{"compound": "tungsten", "space_group": "Fm-3m, #225", "method": "GFN1-xTB (tight binding)", "remark": "doubtful: the cell is unstable against strain in DFT", "modulus of rigidity (Hill average) [GPa]": 25.99, "modulus of elasticity (Hill average) [GPa]": 75.69, "elastic tensor component C11 [GPa]": 289.4, "elastic tensor component C12 [GPa]": 285.6, "elastic tensor component C44 [GPa]": 77.61, "Hill-averaged Poisson ratio": 0.456, "lab value": "W (Im-3m): shear modulus = 150 GPa; W (bcc, Im-3m): Young's modulus = 411 GPa; W (phase not stated): Poisson's ratio = 0.28 (nominal handbook value)"}
{"compound": "Cd7S6Se", "space_group": "R3m, #160", "method": "Stillinger-Weber (force field)", "modulus of rigidity (Hill average) [GPa]": 39.86, "modulus of elasticity (Hill average) [GPa]": 97.88, "elastic tensor component C11 [GPa]": 115.8, "elastic tensor component C12 [GPa]": 33.81, "elastic tensor component C13 [GPa]": 30.08, "elastic tensor component C33 [GPa]": 119.7}
{"compound": "In3Ga2AlSb6", "space_group": "P3m1", "method": "PET-OMat-S+D3(BJ) (machine-learned potential)", "modulus of rigidity (Hill average) [GPa]": 20.14, "modulus of elasticity (Hill average) [GPa]": 52.46, "elastic tensor component C11 [GPa]": 72.13, "elastic tensor component C12 [GPa]": 34.04, "elastic tensor component C13 [GPa]": 24.34, "elastic tensor component C33 [GPa]": 89.10}
{"compound": "CuPt-ordered In0.5Ga0.5As", "method": "r2SCAN+rVV10", "modulus of rigidity (Hill average) [GPa]": 35.50, "modulus of elasticity (Hill average) [GPa]": 90.17, "total-energy difference E − E_Amm2 [meV atom⁻¹]": 14.11, "Hill-averaged Poisson ratio": 0.270, "empirically estimated Vickers hardness [GPa]": 5.360}
{"compound": "Pd6GeSi2", "space_group": "P-6", "method": "MACE-MPA-0 (machine-learned potential)", "modulus of rigidity (Hill average) [GPa]": 48.95, "modulus of elasticity (Hill average) [GPa]": 133.3, "elastic tensor component C11 [GPa]": 221.4, "elastic tensor component C12 [GPa]": 131.3, "elastic tensor component C13 [GPa]": 142.4, "elastic tensor component C33 [GPa]": 179.6}
{"compound": "fcc palladium", "method": "GFN1-xTB (tight binding)", "modulus of rigidity (Hill average) [GPa]": 8.47, "modulus of elasticity (Hill average) [GPa]": 24.94, "elastic tensor component C11 [GPa]": 151.0, "elastic tensor component C12 [GPa]": 148.5, "elastic tensor component C44 [GPa]": 22.56, "lab value": "shear modulus = 48 GPa (fcc, 293 K), Young's modulus = 112 GPa (in tension), C11 = 227 GPa (cubic, single crystal, 298 K, adiabatic), C12 = 176.04 GPa (single crystal, 300 K), C44 = 71.73 GPa (fcc, single crystal, 300 K, adiabatic)"}
{"compound": "wurtzite magnesium telluride", "method": "GGA-PBEsol", "modulus of rigidity (Hill average) [GPa]": 11.13, "modulus of elasticity (Hill average) [GPa]": 30.31, "elastic tensor component C11 [GPa]": 52.58, "elastic tensor component C12 [GPa]": 31.04, "elastic tensor component C13 [GPa]": 26.26}
{"compound": "Bi3Sb", "space_group": "Pm, #6", "method": "MACE-MPA-0 (machine-learned potential)", "modulus of rigidity (Hill average) [GPa]": 9.46, "modulus of elasticity (Hill average) [GPa]": 25.80, "Hill-averaged Poisson ratio": 0.364, "polycrystalline longitudinal sound velocity [km s⁻¹]": 2.261, "polycrystalline transverse sound velocity [km s⁻¹]": 1.047, "Debye temperature from elastic constants [K]": 106.3}
{"compound": "CrHf3N4", "space_group": "Pm-3m, #221", "method": "MACE-MPA-0 (machine-learned potential)", "modulus of rigidity (Hill average) [GPa]": 107.0, "modulus of elasticity (Hill average) [GPa]": 280.0, "elastic tensor component C11 [GPa]": 418.7, "elastic tensor component C12 [GPa]": 155.8, "elastic tensor component C44 [GPa]": 93.21, "Hill-averaged Poisson ratio": 0.308}
{"compound": "ordered MgMn2S2.5Se0.5", "space_group": "P3m1, #156", "method": "MACE-MPA-0 (machine-learned potential)", "modulus of rigidity (Hill average) [GPa]": 14.66, "modulus of elasticity (Hill average) [GPa]": 39.88, "elastic tensor component C11 [GPa]": 69.82, "elastic tensor component C12 [GPa]": 41.74, "elastic tensor component C13 [GPa]": 35.92, "elastic tensor component C33 [GPa]": 61.89}
{"compound": "Nb2W3", "space_group": "I4/mmm, #139", "method": "PET-OMAD-S (machine-learned potential)", "modulus of rigidity (Hill average) [GPa]": 82.46, "modulus of elasticity (Hill average) [GPa]": 220.7, "elastic tensor component C11 [GPa]": 351.9, "elastic tensor component C12 [GPa]": 174.8, "elastic tensor component C13 [GPa]": 164.1, "elastic tensor component C33 [GPa]": 339.7}
{"compound": "wurtzite cadmium selenide", "space_group": "P63mc, #186", "method": "PBE+D3(BJ)", "modulus of rigidity (Hill average) [GPa]": 11.84, "modulus of elasticity (Hill average) [GPa]": 32.98, "elastic tensor component C11 [GPa]": 67.93, "elastic tensor component C12 [GPa]": 46.47, "elastic tensor component C13 [GPa]": 38.83, "lab value": "shear modulus = 15.3 GPa, Young's modulus = 42.17 GPa (polycrystal, 295 K, from pulse-echo speeds of sound), C11 = 74 GPa (single crystal, 298 K), C12 = 45.2 GPa (hexagonal, single crystal, constant electric field), C13 = 39.3 GPa (hexagonal, point group 6mm, single crystal)"}
{"compound": "Al10P8SbAs", "space_group": "Pm", "method": "PET-MAD-S 1.6+D3(BJ) (machine-learned potential)", "modulus of rigidity (Hill average) [GPa]": 43.59, "modulus of elasticity (Hill average) [GPa]": 109.9, "Hill-averaged Poisson ratio": 0.261, "empirically estimated Vickers hardness [GPa]": 6.582, "polycrystalline longitudinal sound velocity [km s⁻¹]": 6.943, "polycrystalline transverse sound velocity [km s⁻¹]": 3.951}
{"compound": "As2Be2Ca", "space_group": "P-3m1, #164", "method": "LDA", "modulus of rigidity (Hill average) [GPa]": 51.65, "modulus of elasticity (Hill average) [GPa]": 127.5, "elastic tensor component C11 [GPa]": 172.8, "elastic tensor component C12 [GPa]": 34.66, "elastic tensor component C13 [GPa]": 37.73}
{"compound": "RbPb2PBr2", "space_group": "P-6m2", "method": "GGA-PBEsol", "modulus of rigidity (Hill average) [GPa]": 14.33, "modulus of elasticity (Hill average) [GPa]": 37.40, "elastic tensor component C11 [GPa]": 42.47, "elastic tensor component C12 [GPa]": 24.38, "elastic tensor component C13 [GPa]": 23.32}
{"compound": "ordered Ga0.5Al0.5P", "space_group": "P3m1, #156", "method": "LDA", "modulus of rigidity (Hill average) [GPa]": 51.23, "modulus of elasticity (Hill average) [GPa]": 129.0, "elastic tensor component C11 [GPa]": 164.6, "elastic tensor component C12 [GPa]": 58.37, "elastic tensor component C13 [GPa]": 41.36}